crystal; space group; case; method; remark; result; expt.
NiMo₃; Pm3̄m, no. 221; -; DFT (LDA); -; "density of states within about 0.2 eV of the Fermi level 0.802 states/eV per atom; mean Fermi velocity 5.439 10⁵ m/s"; -
SiSe2; I-42d; -; DFT-PBEsol; -; "density 4.053 g/cm³; mean distance to the nearest neighbour 2.292 Å; lattice constant a 5.800 Å; lattice constant c 9.061 Å; mean distance from the Se site to its 2 nearest neighbours 2.292 Å"; SiSe2 (phase not stated): density = 3.665 g/cm³
zinc-blende AlP; F-43m; +2% uniaxial strain along [111], other dimensions held; PET-OMAD-S (machine-learned potential); -; "energy relative to the unstrained cell 3.970 meV/atom; uniaxial stress, positive in tension 3.068 GPa"; -
LiNa₃Br₄; Pm3̄m, no. 221; -; DFT-PBE; -; theoretical band gap 4.19 eV; -
zinc-blende ZnO; -; -; WC; -; hole mass (harmonic mean over directions) 0.338 m_e; ZnO (wurtzite, P63mc): hole mass = 0.59 m_e
β-SrCN2; R-3m; -; DFT-r2SCAN; -; "lattice constant a 3.975 Å; lattice constant c 15.13 Å; density 3.072 g/cm³; mean distance to the nearest neighbour 1.582 Å"; a = 3.973, c = 15.028 Å (293 K, diffraction)
rock-salt scandium monosulphide; -; -; DFT-r2SCAN; -; "electron-phonon coupling constant λ 0.914; electrons' mean free path at 300 K 2.607 nm"; electron–phonon coupling constant = 0.61 (rocksalt, ceramic, by McMillan's formula, specific heat with McMillan formula)
body-centered cubic columbium; -; +1.5% biaxial strain in the (001) plane; optB86b-vdW; -; theoretical band gap 0.00 eV; unstrained Nb (Im-3m): band gap = 0 eV (a metal, no gap)
Y2C; R-3m; -3% biaxial strain in the (0001) plane, other dimensions held; DFT-PBEsol; -; "density of states within about 0.2 eV of the Fermi level 0.840 states/eV per atom; mean Fermi velocity 2.481 10⁵ m/s; Drude plasma energy (mean over directions) 2.902 eV; Drude plasma energy (in the basal plane) 3.224 eV; Drude plasma energy (along c) 2.117 eV; resistivity times mean free path, ρλ (mean over directions) 16.65 10⁻¹⁶ Ω m²"; -
HgCdS₂; P3m1, no. 156; -; LAK; -; formation energy -0.50 eV/atom; -
cubic ruthenium ditelluride; -; -; PET-OMAD-S (machine-learned potential); -; volume 21.8 Å³/atom; volume = 21.75 Å³/atom (diffraction)
GeSiC₂; P6̄m2, no. 187; -3% uniaxial strain along [1-100], other dimensions held; DFT (LDA); doubtful; hole mass (harmonic mean over directions) 0.486 m_e; -
Ni₂Ga₃; P3̄m1, no. 164; -; DFT-r2SCAN; -; volume 13.6 Å³/atom; volume = 13.89 Å³/atom (diffraction)
zinc-blende ZnS; -; -1% biaxial strain in the (001) plane; DFT-PBEsol; doubtful; mean in-plane stress, positive in tension -1.162 GPa; -
L12 Ni₃Ge; Pm3̄m, no. 221; +2.4% uniaxial strain along [111]; DFT-PBEsol; doubtful; density of states within about 0.2 eV of the Fermi level 0.486 states/eV per atom; -
AlMoWTa; F4̄3m, no. 216; -; DFT-PBE; -; theoretical band gap 0.00 eV; -